Calculated properties

## UMn6Ge6 [Immm, no. 71]
r2SCAN results
calculated band gap: 0.00 eV

## B32 LiGa
r2SCAN+rVV10 results
formation energy: -0.36 eV per atom
measured: formation enthalpy -69 kJ/mol (by direct reaction calorimetry)